IrAuCu4 (space group Pmmm) | RPA@r2SCAN (remark: doubtful: it includes the strain energy of another functional's geometry) | E_f: 0.06 eV/atom
WTiSe4 (space group Cmmm) | HSE06 (remark: doubtful: it includes the strain energy of another functional's geometry) | E_f: -0.54 eV/atom
Co8Fe4AlSi3 (space group Pm-3m) | PBEsol | E_f: -0.40 eV/atom
Ge2Bi2Te5 (space group Cm) | BLYP (remark: doubtful: it includes the strain energy of another functional's geometry) | E_f: -0.05 eV/atom [experiment: Ge2Bi2Te5 (P-3m1): formation enthalpy -0.2418 eV/atom (powder, 298 K, EMF of concentration cells)]